DFT results

Compound & Space group & Case & Functional & Remark & Calculated bandgap energy [eV] & experimental value \\
\hline
rhombohedral Ta2C & R-3m, rhombohedral & on the lattice of Zr2C & HSEsol & - & 0.0 & unstrained Ta2C (hexagonal): band gap = 0 eV (metallic, no gap) \\
cubic BaZrF6 & Fm-3m, cubic & on the lattice of SrZrF6 & DD-RSH-CAM & - & 13.6 & - \\
trigonal HfMo2O8 & P-3m1, trigonal & -1.2% biaxial strain in the (0001) plane & vdW-DF2 & - & 3.1 & - \\
Rb2LaScS4 & P-3m1 & - & HISS & - & 3.4 & - \\
CaLaIn4 & Imm2 & -2% uniaxial strain along [100] & r²SCAN & - & 0.0 & - \\
monoclinic AgAlSSe & Pm, monoclinic & - & HISS & - & 1.6 & - \\
tetragonal YNbO4 & - & - & GGA-PBEsol & - & 3.9 & YNbO4 (monoclinic fergusonite, C2/c): band gap = 4.55 eV (powder, UV-vis diffuse reflectance) \\
tetragonal Na2ZnSnS4 & I-42m, tetragonal & - & HSE & - & 2.6 & Na2ZnSnS4 (tetragonal, I-4): band gap = 3.1 eV \\
ZnCdP4 & Pc & - & r2SCAN+D4 & - & 1.6 & - \\
orthorhombic HfO2 & Pca2_1, orthorhombic & - & HSE & - & 6.1 & HfO2 (P21/c): band gap = 5.9 eV \\
tetragonal Ge2ClF5 & I4mm, tetragonal & - & HSE & - & 4.5 & - \\
tetragonal ordered Mg0.25Cd0.25Hg0.5Se & I-42m, tetragonal & -1.6% uniaxial strain along [100] & evGW0@r2SCAN & - & 1.0 & - \\
monoclinic WSSe & Cm, monoclinic & - & BEEF-vdW & - & 1.3 & WSSe (P3m1): optical gap = 1.89 eV (film, 1 layer, 4 K, reflectance contrast and photoluminescence) \\
BaCaCd2Ag2 & P-3m1 & - & WC & - & 0.0 & - \\
tetragonal LaIrSiP & P4/nmm, tetragonal & - & DFT-LDA & - & 0.0 & - \\
Pt4AuCu & P4/mmm & - & vdW-DF2 & - & 0.0 & - \\
triclinic TlTeS & P1, triclinic & +0.75% biaxial strain in the (001) plane & DD-r2SCANH & - & 1.6 & - \\
BaHgAsH & P4/nmm & - & PBEsol+D3(BJ) & - & 0.0 & - \\
rhombohedral RuAlCl6 & R-3m, rhombohedral & +1% uniaxial strain along [0001] & r2SCAN+rVV10 & not the ground state; doubtful: the run may have ended in a false, metastable or unconverged electronic or spin state & 0.0 & - \\
orthorhombic MgSiPSb & I2_12_12_1, orthorhombic & on the lattice of MgSiPAs & GW (G0W0 from r2SCAN) & - & 1.2 & - \\
cubic Zn6TiO8 & Fm-3m, cubic & - & DSH & - & 4.4 & - \\
monoclinic ZrTaAlC & Cm, monoclinic & - & HSE & - & 0.0 & - \\
Sr2TlIO6 & R3 & - & RS-DDH & - & 4.5 & - \\
rhombohedral ordered K0.5Na0.5O3At & R3, rhombohedral & - & HSE & - & 2.5 & - \\
orthorhombic ordered BaZrAs0.5P0.5 & Imma, orthorhombic & - & HSE & - & 0.0 & - \\
tetragonal La3Zn2Sn & P4/mmm, tetragonal & on the lattice of La3Zn2Al & r²SCAN & - & 0.0 & - \\
BaTiN2 & I-42d & - & r2SCAN+D3(BJ)-ATM & - & 2.2 & - \\
Cs4Cu3AgPo4 & I-42m & - & r2SCAN+D3(BJ)-ATM & - & 0.5 & - \\
orthorhombic VNi2 & Cmcm, orthorhombic & on the lattice of NbNi2 & r2SCAN+rVV10 & - & 0.0 & - \\
RbAuS & P-6m2 & on the lattice of RbAgS & HSE & - & 0.0 & - \\
InBiO4 & C2/c & - & HSE & - & 1.1 & - \\
cubic CsInF3 & Fm-3m, cubic & - & AM05 & - & 2.7 & - \\